| Formula | Symmetry | Case | Method | Remark | Result | expt. |
|---|---|---|---|---|---|---|
| wurtz-kesterite Li<sub>2</sub>ZnGeSe<sub>4</sub> | - | S at the Se position (site 3 of 4), 1 in 16 | hybrid DFT (HSE06) | - | calculated largest spacing between adjacent energy levels near the Fermi level 2.932 eV; calculated energy gap between occupied and unoccupied states 2.932 eV | undoped Li2ZnGeSe4 (monoclinic, Pc): band gap = 2.5 eV (approximate value) |
| rutile GeO<sub>2</sub> | P4<sub>2</sub>/mnm | Au at the Ge position, 1 in 16 | mTASK | doubtful | calculated largest spacing between adjacent energy levels near the Fermi level 1.300 eV | undoped GeO2 (rutile, P42/mnm): band gap = 4.68 eV |
| In<sub>5</sub>Ga<sub>3</sub>N<sub>8</sub> | Pm | neutral vacant In site (site 2 of 5), 32-atom cell | DD-r²SCANH | - | calculated largest spacing between adjacent energy levels near the Fermi level 1.339 eV; calculated energy gap between occupied and unoccupied states 1.339 eV; total spin moment m<sub>s</sub> of the cell 3 μ_B; highest spin magnetic moment among all atomic sites 0.734 μ_B | - |
| Mg<sub>2</sub>BiPO<sub>6</sub> | Cmcm | Ge at the Bi position, 1 in 4 | DFT (PBEsol) | doubtful | calculated largest spacing between adjacent energy levels near the Fermi level 1.627 eV | - |
| SiN2 | Pa-3 | Be substituting for N, 1 in 32 | hybrid DFT (HSE06) | - | calculated largest spacing between adjacent energy levels near the Fermi level 2.570 eV; calculated energy gap between occupied and unoccupied states 0.660 eV; total spin moment m<sub>s</sub> of the cell 1 μ_B; highest spin magnetic moment among all atomic sites 0.243 μ_B | - |
| α-Ga<sub>2</sub>O<sub>3</sub> | R-3c | vanadium at the Ga position, 1 in 16 | GW (G0W0 from r²SCAN) | - | calculated largest spacing between adjacent energy levels near the Fermi level 2.570 eV; calculated energy gap between occupied and unoccupied states 2.514 eV | undoped Ga2O3 (α, corundum, R-3c): band gap = 5.1 eV |
| La<sub>2</sub>ScAlO<sub>6</sub> | P2<sub>1</sub>/c | - | r²SCAN+D3(BJ)-ATM | - | calculated largest spacing between adjacent energy levels near the Fermi level 4.847 eV; calculated energy gap between occupied and unoccupied states 4.847 eV | - |
| BaHfWN<sub>4</sub> | P2<sub>1</sub>/m | O at the N position (site 1 of 3), 1 in 16 | hybrid DFT (HSE06) | - | calculated largest spacing between adjacent energy levels near the Fermi level 2.901 eV; calculated energy gap between occupied and unoccupied states 0.000 eV | - |
| NaTl<sub>2</sub>BiI<sub>6</sub> | R3 | Br at the I position (site 1 of 2), 1 in 18 | hybrid DFT (HSE06) | - | calculated largest spacing between adjacent energy levels near the Fermi level 3.095 eV; calculated energy gap between occupied and unoccupied states 3.095 eV | - |
| Sr<sub>2</sub>AuSb | Fm-3m | neutral vacant Au site, 32-atom cell | HSE12s | doubtful | calculated largest spacing between adjacent energy levels near the Fermi level 0.391 eV; total spin moment m<sub>s</sub> of the cell 1 μ_B | - |
| BiGaO<sub>2</sub>S | P4mm | As at the S position, 1 in 6 | hybrid DFT (HSE06) | - | calculated largest spacing between adjacent energy levels near the Fermi level 0.804 eV; calculated energy gap between occupied and unoccupied states 0.645 eV; total spin moment m<sub>s</sub> of the cell 1 μ_B; highest spin magnetic moment among all atomic sites 0.333 μ_B | - |
| B-Nb<sub>2</sub>O<sub>5</sub> | - | vanadium at the Nb position, 8.33% V | DD-r²SCANH | - | calculated largest spacing between adjacent energy levels near the Fermi level 4.202 eV; calculated energy gap between occupied and unoccupied states 4.202 eV | Nb2O5 (phase not stated): band gap = 3.4 eV (n-type) |
| MgZnSi<sub>2</sub>P<sub>4</sub> | I-4 | Be at the Mg position, 1 in 5 | DFT (r2SCAN) | - | calculated largest spacing between adjacent energy levels near the Fermi level 1.610 eV; calculated energy gap between occupied and unoccupied states 1.610 eV | - |
| Na2SiTeO6 | R3 | neutral Te vacancy, 40-atom cell | hybrid DFT (HSE06) | doubtful: two programs disagree under PBEsol | calculated largest spacing between adjacent energy levels near the Fermi level 2.120 eV; calculated energy gap between occupied and unoccupied states 2.120 eV; total spin moment m<sub>s</sub> of the cell 6 μ_B | - |
| HgTeSe<sub>2</sub> | - | Sb at the Se position in a sheet, 1 in 24 | hybrid DFT (HSE06) | - | calculated largest spacing between adjacent energy levels near the Fermi level 1.700 eV; calculated energy gap between occupied and unoccupied states 0.379 eV; total spin moment m<sub>s</sub> of the cell 1 μ_B; highest spin magnetic moment among all atomic sites 0.127 μ_B | - |
| CdZnSn<sub>2</sub>As<sub>4</sub> | I-4 | - | r²SCANh | - | calculated largest spacing between adjacent energy levels near the Fermi level 0.679 eV; calculated energy gap between occupied and unoccupied states 0.679 eV | - |
| delafossite LaCuO<sub>2</sub> | - | Li at the Cu position, 1 in 8 | hybrid DFT (HSE06) | - | calculated largest spacing between adjacent energy levels near the Fermi level 3.885 eV; calculated energy gap between occupied and unoccupied states 3.885 eV | - |
| Sc3NO3 | P21/m | Cl substituting for O (site 3 of 3), 1 in 12 | vdW-DF3-opt1 | - | calculated largest spacing between adjacent energy levels near the Fermi level 1.184 eV; calculated energy gap between occupied and unoccupied states 0.000 eV | - |
| Ga<sub>5</sub>AlN<sub>4</sub>As<sub>2</sub> | Cm | neutral vacant As site (next to 2 Al and 2 Ga), 36-atom cell | B3PW91 | - | calculated largest spacing between adjacent energy levels near the Fermi level 0.387 eV; calculated energy gap between occupied and unoccupied states 0.000 eV | - |
| trigonal Cs<sub>3</sub>Sb<sub>2</sub>Cl<sub>9</sub> | P-3m1 | Hg at the Sb position, 1 in 4 | DD-r²SCANH | - | calculated largest spacing between adjacent energy levels near the Fermi level 2.442 eV | undoped Cs3Sb2Cl9 (P-3m1): optical gap = 2.86 eV (295 K, UV-vis absorption) |
| Mg<sub>2</sub>SiO<sub>4</sub> | P-3m1 | Sn at the Si position, 1 in 6 | DD-r²SCANH | - | calculated largest spacing between adjacent energy levels near the Fermi level 7.850 eV; calculated energy gap between occupied and unoccupied states 7.850 eV | undoped Mg2SiO4 (forsterite, Pnma): band gap = 8.8 eV |
| Ga<sub>2</sub>Al<sub>3</sub>PAs<sub>4</sub> | R3m | neutral vacant As site (site 4 of 4), 70-atom cell | CAM-B3LYP | doubtful | calculated largest spacing between adjacent energy levels near the Fermi level 2.983 eV | - |
| orthorhombic BaTiO<sub>3</sub> | - | As at the O position (next to 2 Ti), 1 in 24 | DFT-LDA | doubtful | calculated largest spacing between adjacent energy levels near the Fermi level 1.011 eV | undoped BaTiO3 (tetragonal, P4mm): band gap = 3.3 eV |
| CaSiF6 | No. 148 | V_Si (q = 0), supercell of 32 atoms | hybrid DFT (HSE06) | - | calculated largest spacing between adjacent energy levels near the Fermi level 5.822 eV; calculated energy gap between occupied and unoccupied states 3.340 eV; total spin moment m<sub>s</sub> of the cell 4 μ_B; highest spin magnetic moment among all atomic sites 0.609 μ_B | - |